Computed values

Crystal	Space group	Case	Theory	Atomic volume [A^3/atom]	experimental value
Al5N3P2	R-3m	-	DFT-LDA	11	-
MnCoPd3Ni3	P4mm	-	DFT (PBE)	13	-
CSi3O8	R3m	-	DFT (PBEsol)	15	-
InGaO3	R3c	+3% biaxial strain in the (0001) plane	AM05	12	unstrained InGaO3 (P63/mmc): volume 11.42 Å³/atom (diffraction)